Computed values

CaCu5-type LaCo5 | rVV10 | density of states within about 0.2 eV of the Fermi level: 1.617 states/eV per atom | spin polarisation near the Fermi level: -78.00 % | largest spin moment on one atom: 1.434 μB [lab value: ordered moment = 1.76 μB (for Co, 293 K, time-of-flight neutron powder diffraction)]
phosphorus (space group Cmce), +1% isotropic strain within the (010) plane | PBE+D3(BJ) | lattice constant a: 3.361 Å | lattice constant b: 10.18 Å | lattice constant c: 4.201 Å | density: 2.863 g/cm³ | mean distance to the nearest neighbour: 2.242 Å | shortest distance from P to its first shell of neighbours: 2.242 Å [lab value: P (A17 orthorhombic, Cmce): a = 3.314, b = 10.48, c = 4.375 Å (300 K, high-pressure powder XRD, on the paper's own axes); unstrained P (black, orthorhombic, Cmce): density = 2.69 g/cm³ (295 K)]
rubidium nickel chloride (space group P63/mmc), -1.5% isotropic strain within the (0001) plane | r²SCAN | lowest optical phonon at the zone centre (negative if imaginary): 45.06 cm⁻¹
PtIrNi2Si2 (space group P3m1) | GGA-PBE | volume: 13 Å³ per atom
Mg2TiSiO6 (space group R3) | SevenNet-l3i5+D3(BJ) (machine-learned potential) | bulk modulus: 188 GPa
ordered In0.25Ga0.75N (space group Cm), +3% isotropic strain within the (100) plane | GGA-PBE | calculated smallest direct gap: 0.876 eV [lab value: In0.25Ga0.75N (alloy, wurtzite, P63mc): band gap = 2.71 eV (film, spectroscopic ellipsometry)]
Mg2HfGeO6 (space group R3) | r²SCAN (remark: doubtful) | hole mass (harmonic mean over directions): 4.375 m_e
Ga4AlSb5 (space group I-4m2) | PET-MAD-S 1.6 (machine-learned potential) (remark: without LO-TO splitting) | highest zone-center phonon frequency: 327 cm⁻¹
MgFeO3 (space group R-3), +3% isotropic strain within the (0001) plane | CHGNet 0.3.0 (machine-learned potential) | energy relative to the unstrained cell: 10.58 meV/atom | mean in-plane stress, positive in tension: 5.499 GPa
Ga3As2P (space group I-4m2) | GGA-PBE | formation energy: -0.4 eV per atom
TiIrSi2 (space group P4/mmm) | WC | density of states within about 0.2 eV of the Fermi level: 0.537 states/eV per atom | mean Fermi velocity: 4.175 10⁵ m/s
PbSnTe2 (space group P4/mmm) | GGA-PBEsol (remark: without LO-TO splitting) | highest zone-center phonon frequency: 87 cm⁻¹ [lab value: Pb0.5Sn0.5Te (alloy, cubic rocksalt, Fm-3m): highest zone-centre phonon = 29.04 cm⁻¹ (5 K, inelastic neutron scattering)]
ZrWSiN (space group R3m) | CHGNet 0.3.0 (machine-learned potential) | volume: 14 Å³ per atom
PtPdGeSi (space group P21) | PET-OMat-S (machine-learned potential) | bulk modulus: 95 GPa
Mg2CdZn2O5 (space group R3m), +3% uniaxial strain along [0001] | PET-OMAD-S (machine-learned potential) | energy relative to the unstrained cell: 5.883 meV/atom | uniaxial stress, positive in tension: 5.198 GPa
Fe4PtPdNi2 (space group Pmm2), -4.5% biaxial strain in the (100) plane | EAM (force field) | energy relative to the unstrained cell: 23.35 meV/atom | mean in-plane stress, positive in tension: -7.907 GPa